Simulation summary

Crystal, Space group, Case, Method, Remark, Calculated smallest direct gap [eV], experiment
monoclinic ordered Hf0.5Zr0.5O2, Pc, -, DFT (PBE), -, 4.226, -
rhombohedral S2Se4Sn3, R3, -, HSE06@PBE, -, 1.544, -
In2AlAs3, P3m1, "(11-20) surface, 8.5 Å film", revPBE, -, 1.133, -
rhombohedral FePTe3, R-3, "sheet, layer number N = 1", rev-vdW-DF2, doubtful: the gap is so narrow that the bands may be crossed or inverted, 0.190, -
GeSi3, P21/m, -, HSE06 hybrid DFT, -, 0.911, -
α-cristobalite O2Si, P4_32_12, "(001) surface, 7.1 Å thick layer", HSE06@PBE, -, 5.443, "bulk O2Si (P42/mnm): optical gap = 8.75 eV (single crystal, 290 K, optical absorption threshold)"
monoclinic ordered Al0.25Ga0.75N, Cm, "(010) surface, 7.9 Å thick layer", HSEsol, -, 3.213, "Al0.25Ga0.75N (alloy, P63mc): band gap = 3.95 eV (film, 106 nm, 300 K, spectroscopic ellipsometry)"
orthorhombic ordered Ge0.5Sn0.5O2, Cmmm, "(010) surface, 13.1 Å thick layer", DFT (PBEsol), -, 1.014, -
InAlO3, R3c, -, HSE06 hybrid DFT, -, 3.868, -
tetragonal scheelite BiO4V, I4_1/a, "(001) surface, 5.8 Å thick layer", HSE03, -, 3.770, -
3C-CSi, F-43m, "(110) surface, d_slab = 12.4 Å, hydrogen termination", HSE06 hybrid DFT, -, 2.761, "bulk CSi (3C, F-43m): smallest direct gap = 5.8 eV (X5v-X1c critical point transition, assigned with band calculation, reflectivity)"
alpha-quartz GeO2, P3121, "(0001) surface, 7.5 Å film", DFT-LDA, -, 2.979, "bulk GeO2 (hexagonal, quartz type, P3121): band gap = 6.6 eV"
orthorhombic AlGa2Sb3, Imm2, "(010) surface, 19.5 Å thick layer", DFT (PBEsol), -, 0.878, -
Na2PdC2, P-3m1, -, GLLB-SC, -, 2.469, "smallest direct gap = 2.09 eV (powder, diffuse reflectance)"
orthorhombic Mg2O3Zn, Immm, -, PBE0@PBE, -, 5.626, -
ScIn2AlN4, Cm, "(010) surface, 6.8 Å film", r2SCAN meta-GGA, -, 1.697, -
orthorhombic AlAs2In2Sb, Imm2, "(010) surface, 8.7 Å thick layer", DFT-LDA, -, 0.711, -
trigonal AlBN2, P3m1, "(11-20) surface, 10.0 Å thick layer", HSEsol, -, 3.875, -
rhombohedral ordered Si0.5Ge0.5, R-3m, -, PBE0@PBE, -, 1.959, -
rhombohedral CdPb4STe4, R3m, "(11-20) surface, 4.4 Å thick layer", DFT-LDA, -, 1.149, -
Bi2Te3, R-3m, "sheet, 3 layers", DFT-LDA, -, 0.423, bulk Bi2Te3 (R-3m): smallest direct gap = 0.18 eV
monoclinic BiGe2SbTe5, Cm, -, HSE06@PBE, -, 0.368, -
monoclinic ordered SnS0.5Se1.5, P2_1/m, -, PBE0@PBE, -, 2.036, -
tetragonal ordered Zr0.5Ti0.5O2, I-4m2, "(100) surface, 3.9 Å thick layer", HSE06 hybrid DFT, -, 5.620, "bulk Zr0.5Ti0.5O2 (alloy, Pbcn): band gap = 3.65 eV (diffuse reflectance at room temperature)"